Mo3GeSi5 [Cm] by rSCAN → calculated band gap 0.00 eV
ZnPS3 [C2/m], 2D form, thickness 1 layer by HSE06@PBE → calculated band gap 3.38 eV; vs experimental value: bulk ZnPS3 (C2/m): band gap 3.3 eV (optical absorption)
Ir4NiPd3Ge3Si5 [Pm] by GGA-PBE → calculated band gap 0.00 eV
NaCl-type tin selenide (001) surface, 14.9 Å thick by HSE → calculated band gap 0.36 eV; vs experimental value: bulk SnSe (orthorhombic Pnma layered): band gap 0.83 eV (295 K, near-infrared absorption spectroscopy)
niobium disulfide [P4_2/mnm] by GGA-PBE → calculated band gap 0.00 eV; vs experimental value: NbS2 (P63/mmc): band gap 0 eV (a metal, no gap)
RuNi, (110) film, about 9 Å thick ({100} on the underlying cubic axes), with W for the outermost Ru by GGA-PBE → calculated band gap 0.00 eV
Sc2Nb2AuAg (010) surface [Cm], 9.1 Å thick by GGA-PBE → calculated band gap 0.00 eV
Ir2PtPd2Ni3Si4 [Pm] by r²SCAN → calculated band gap 0.00 eV
CuNiCo4S8 [F-43m] by GGA-PBEsol → calculated band gap 0.00 eV
lead(II) oxide [P4/nmm] by DFT-LDA → calculated band gap 1.26 eV; vs experimental value: band gap 1.96 eV (α, direct)
YTaO4 [P21/c], (010) surface, 7.4 Å film by HSE06@PBE → calculated band gap 5.38 eV; vs experimental value: bulk YTaO4 (phase not stated): optical gap 5.0 eV (luminescence excitation spectrum)
CsRbH2 [R-3m], (11-20) surface, 11.0 Å film by GGA-PBE → calculated band gap 2.03 eV
Nb2AsP [Pc] by HSEsol → calculated band gap 0.00 eV
Sc3In2GaN6 [C2/m] by GGA-PBE → calculated band gap 1.80 eV
PtNiGeSi (010) surface [Pmc2_1], 11.8 Å thick by GGA-PBE → calculated band gap 0.00 eV
chalcostibite CuSbS2 [Pnma], (100) surface, 12.0 Å film by r2SCAN+rVV10 → calculated band gap 0.32 eV; vs experimental value: bulk CuSbS2 (Pnma): band gap 1.5 eV